First-principles data

When CuMn3As2 (P4mm) (+1.2% uniaxial strain along [110]) is calculated with DFT-PBEsol, the V/N is 13.4 Å3/atom.
When Al2GeSiO7 (Cm) is calculated with DFT-PBEsol, the calculated band gap is 3.67 eV.
When InGa3N2As2 (Pm) is calculated with DFT-PBEsol, the V/N is 17.4 Å3/atom.
We ran DFT (LDA) on MoC2 (P6222) and found that its density is 7.891 g/cm³, its avg. NN distance rNN is 2.113 Å, its lattice parameter a is 4.028 Å, its c-axis lattice parameter is 5.390 Å and its C-site bond length averaged over the 14 nearest neighbours is 2.378 Å.
When Ru2V2SrO9 (Cmc21) is calculated with PBE+U, the magnetic moment is 0.03 Bohr magnetons per atom.
We ran MACE-MPA-0+D3(BJ) (machine-learned potential) on ordered Hf0.25Zr0.75O2 (P-4m2) (+1.5% biaxial strain in the (001) plane) and found that its E_strain is 8.463 meV per atom and its ⟨σ∥⟩ (tension positive) is 7.751 GPa.
We ran SevenNet-0 (machine-learned potential) on CoPtNi3Al3 (Pm) (remark: without LO-TO splitting) and found that its highest Γ-point phonon frequency is 330 1/cm.
When h-boron nitride (-1% uniaxial strain along [11-20]) is calculated with rev-vdW-DF2, the me* is 0.53 m_0.
When Hg2CuTi-type CoMn2Ge is calculated with DFT-PBE (remark: doubtful), the near-Fermi-level density of states (DOS, window half-width ≈ 0.2 eV) is 0.809 states/eV per atom, the mean carrier speed at the Fermi energy is 1.269 10⁵ m/s, the DOS spin polarization near EF is 96.89 % and the largest local magnetic moment (spin contribution) is 2.806 Bohr magnetons.
We ran PET-OMAD-S (machine-learned potential) on GaY2N3 (Cm) and found that its V/N is 15.0 Å3/atom.
We ran MACE-MPA-0 (machine-learned potential) on FeMoSi2 (P21) (-1% biaxial strain in the (001) plane) and found that its E_strain is 2.439 meV per atom and its ⟨σ∥⟩ (tension positive) is -3.027 GPa.
When Co2PtPdO4 (C2/m) (+1% biaxial strain in the (010) plane) is calculated with DFT (LDA), the near-Fermi-level density of states (DOS, window half-width ≈ 0.2 eV) is 0.183 states/eV per atom and the ⟨σ∥⟩ (tension positive) is 5.524 GPa.
We ran DFT-PBE on VHfSe4 (P2/m) and found that its magnetic moment is 0.19 Bohr magnetons per atom.
We ran GFN1-xTB (tight binding) on TaSi4C3Ge2 (P3m1) and found that its V/N is 14.6 Å3/atom.
We ran revPBE on Au4OS (P-43m) and found that its me* is 0.50 m_0.
In experiments on unstrained SiO2 (P3121), the volume is 12.58 Å³/atom (diffraction). When alpha-quartz silicon dioxide (-1.2% uniaxial strain along [0001]) is calculated with DFT-PBE, the V/N is 13.3 Å3/atom.
When MoTiZnO6 (Cm) is calculated with MACE-MPA-0 (machine-learned potential), the minimum optical phonon frequency ω_min at the Γ point (imaginary modes negative) is 51.86 1/cm.
When FeMnCaP2 (I-4m2) (-2% biaxial strain in the (001) plane) is calculated with DFT-PBEsol, the calculated band gap is 0.00 eV.
When magnesium germanium nitride (R3m) (-0.8% biaxial strain in the (0001) plane) is calculated with DFT (r2SCAN), the minimum optical phonon frequency ω_min at the Γ point (imaginary modes negative) is 158.5 1/cm.
When IrCoNiSi6 (I4mm) (+1.5% biaxial strain in the (001) plane) is calculated with DFT-PBE, the strain perpendicular to the (001) plane is -1.962 %.
When Mg2Zn2S3Se (P1) (Cm order with 58% unlike pairs) is calculated with DFT-PBE (remark: doubtful: it relaxed to a cell whose proportions differ from the given one's by over 8%), the V/N is 22.4 Å3/atom.
We ran DFT-PBE on Al2Cr3TiC2 (P3m1) (remark: doubtful: it includes the strain energy of another functional's geometry) and found that its formation energy per atom is -0.34 eV/atom.
We ran MS2 on a nanosheet of molybdenum(IV) telluride (remark: without LO-TO splitting) and found that its highest Γ-point phonon frequency is 300 1/cm.
When GeSi5 (Imm2) (+3.6% shear strain between [100] and [001]) is calculated with DFT-PBEsol, the calculated band gap is 0.23 eV.
When Th2Zn (I4/mcm) is calculated with DFT-PBEsol (remark: doubtful), the near-Fermi-level density of states (DOS, window half-width ≈ 0.2 eV) is 1.115 states/eV per atom.
When BiVMnSb (P3m1) (at 2 GPa) is calculated with PET-OMat-S (machine-learned potential), the V/N is 21.2 Å3/atom.
When W2TiTa2C5 (C2/m) is calculated with PET-OMAD-S (machine-learned potential), the bulk modulus B0 is 310 GPa.
In experiments on unstrained MgTe (β, wurtzite, P63mc), the static permittivity is 6.1. When wurtzite magnesium telluride (-1% biaxial strain in the (0001) plane) is calculated with DFT-PBE, the static dielectric constant ε0 is 7.9.
We ran DFT (r2SCAN) on CdFeF4 (I4/mcm) and found that its magnetic moment is 0.00 Bohr magnetons per atom.
When germanium(II) sulfide (R3m) (-4.5% biaxial strain in the (0001) plane) is calculated with optB86b-vdW (remark: without LO-TO splitting), the highest Γ-point phonon frequency is 254 1/cm.
We ran SevenNet-l3i5 (machine-learned potential) on Ga4AgPt (P4/mmm) and found that its second-order elastic constant C11 is 87.26 GPa, its second-order elastic constant C12 is 46.87 GPa, its second-order elastic constant C13 is 59.96 GPa, its second-order elastic constant C33 is 63.18 GPa and its second-order elastic constant C44 is -25.71 GPa.
We ran DFT-PBE on RuTiSr2O6 (I4/m) (remark: doubtful) and found that its DOS spin polarization near EF is -53.78 %.